Computed values

HfSbS4 [C2/m]
functional: r2SCAN+D3(BJ)
length of lattice vector a: 13.41 Å
b-axis lattice constant: 3.649 Å
length of lattice vector c: 6.459 Å
density ρ: 5.139 g/cm³
mean nearest-neighbor separation: 2.553 Å
β (conventional cell): 118.8 °

magnesium boron nitride (Mg3BN3) [P4/mmm], (100)-plane biaxial strain: +1.5%, cell clamped out of plane
functional: GW (G0W0@r2SCAN)
calculated band gap E_g: 1.7 eV

NaBrF2 [R-3m], -3.6% biaxial strain in the (0001) plane
functional: PBEsol
lowest photon energy hν with α ≥ 10 μm⁻¹: 4.965 eV
reflectivity R(λ = 589 nm): 7.676 %
refractive index at 589 nm: 1.766
optical extinction coefficient at a wavelength of 589 nm: 0.003

hafnium tin platinum telluride (HfSnPtTe6) [P3m1]
functional: r2SCAN+D3(BJ)
length of lattice vector a: 4.051 Å
length of lattice vector c: 18.61 Å
density ρ: 7.900 g/cm³
mean nearest-neighbor separation: 2.840 Å
shortest Pt nearest-neighbour distance: 2.696 Å
distance from Pt to its farthest first-shell neighbor: 2.699 Å

NiAs-type beryllium selenide, P = 2 GPa
functional: HSE06
length of lattice vector a: 3.472 Å
length of lattice vector c: 5.483 Å
density ρ: 5.105 g/cm³
mean nearest-neighbor separation: 2.428 Å
shortest Se nearest-neighbour distance: 2.428 Å
distance from Se to its farthest first-shell neighbor: 2.428 Å
observed: BeSe (sphalerite, F-43m) at ambient pressure: density 4.315 g/cm³

H4GeNBr3 [R3]
functional: rev-vdW-DF2
remark: doubtful: it relaxed to a cell whose proportions differ from the given one's by over 8%
CBM effective mass: 0.39 m₀

Ti2CN [P-3m1], P-3m1 order with 100% unlike pairs
functional: PBEsol
calculated band gap E_g: 0.0 eV

beryllium mercury sulfide (Be3HgS4) [P-43m]
functional: LDA
enthalpy of formation: -0.9 eV per atom

TiMo2CrN4 [P3m1]
functional: r2SCAN
density ρ: 7.625 g/cm³
mean nearest-neighbor separation: 2.111 Å
length of lattice vector a: 2.833 Å
length of lattice vector c: 10.90 Å
mean distance d_avg of the 6 nearest atoms from the Ti site: 2.108 Å

Sr-Al-Zn compound Sr4Al5Zn [Amm2]
functional: rMS-RPBEl
remark: doubtful: it includes the strain energy of another functional's geometry
enthalpy of formation: -0.2 eV per atom

CsRbBi2O5 [P1]
functional: HSE06
calculated band gap E_g: 2.2 eV

strontium titanium antimonide (SrTiSb2) [R-3m]
functional: PBEsol
mean atomic volume: 27 Å^3/atom

Nb-Ga compound Nb4Ga3 [I4/mmm]
functional: PBEsol
DOS within ~0.2 eV of E_F: 0.838 states/eV per atom

magnesium indium tin arsenide (MgIn2SnAs4) [P1]
functional: HSE06
total energy with respect to the I-42m-ordered phase: 6.881 meV atom⁻¹

mercury zinc selenide (HgZnSe2) [P63mc]
functional: r2SCAN
mean atomic volume: 26 Å^3/atom

Fe2P-type Pt2Ge [P-62m]
functional: PBEsol
mean atomic volume: 15 Å^3/atom

potassium tin arsenide (K2SnAs2) [Ibam]
functional: PBEsol
remark: doubtful
total (electronic + ionic) dielectric constant: 15

Pb2HfTiO6 [P4/mmm]
functional: rSCAN
remark: doubtful
CBM effective mass: 0.79 m₀

Cu2HgSiS2TeSe [P1]
functional: PET-OMAD-S (machine-learned potential)
enthalpy of formation: -0.3 eV per atom

lanthanum lutetium oxide (LaLuO3) [Pnma], -3.6% (100) biaxial strain
functional: HSE06@PBE
remark: doubtful: a single step from semilocal orbitals may not be sound here
calculated band gap E_g: 7.2 eV
observed: LaLuO3 (Pnma): optical gap 5.6 eV (at an unstated temperature, on a single crystal)

NiAs-type IrSn [P63/mmc]
functional: PBEsol
elastic modulus C13: 141.0 GPa
elastic modulus C33: 311.3 GPa
elastic modulus C44: 108.2 GPa
VRH Poisson's ratio: 0.346
longitudinal sound velocity v_l (polycrystalline): 4.342 km s⁻¹
polycrystalline transverse sound velocity: 2.104 km s⁻¹

indium gallium phosphide (In2Ga3P5) [Imm2], -1.6% (100) biaxial strain
functional: HSE06
calculated minimum direct band gap: 2.025 eV
harmonic average of the effective mass of holes over crystal directions: 0.225 m₀
strain energy per atom: 6.220 meV atom⁻¹
half-trace of the in-plane stress tensor (compression negative): -2.818 GPa
observed: Ga0.6In0.4P (alloy, F-43m): optical gap 1.85 eV (continuous film 3-3.5 nm thick on GaP(111), ion-implanted and annealed, light absorption edge extrapolation)

Al4AsSb3 [Pc]
functional: PBEsol
enthalpy of formation: -0.2 eV per atom

NbW2Ge2Si4 [Fmm2]
functional: r2SCAN
K_0: 201 GPa

R-niobium pentoxide, uniaxially strained by +2.4% along [001], zero transverse strain
functional: GLLB-SC
CBM effective mass: 0.89 m₀
observed: Nb2O5 (α): electron mass 4 m_e (oxygen-deficient, n-type, Seebeck effect)

Ti-Co compound TiCo8 [I4/mmm], -2.4% [001] uniaxial strain
functional: PBEsol
average Poisson strain: 0.956 %

chromium molybdenum carbide (CrMo2C2) [R-3m]
functional: HISS
DOS within ~0.2 eV of E_F: 0.317 states/eV per atom
spin polarisation of the electronic states near the Fermi level: -35.74 %
largest atomic spin magnetic moment: 2.518 μ_B

Mg2In4AlZnSn4 [I222], -1.5% (010) biaxial strain
functional: HSE06
mean atomic volume: 25 Å^3/atom

BeZnSiGeAs4 [C2], C2 order
functional: GLLB-SC
remark: doubtful
CBM effective mass: 0.39 m₀

scandium gallium arsenide (ScGa6As7) [R3m]
functional: r2SCAN
mean atomic volume: 24 Å^3/atom

Zn2SnSiO6 [R3], on the lattice of Zn2SnGeO6
functional: LDA
CBM effective mass: 0.22 m₀

lanthanum palladium gallium silicide (LaPdGa2Si) [I4mm]
functional: PBEsol
mean atomic volume: 19 Å^3/atom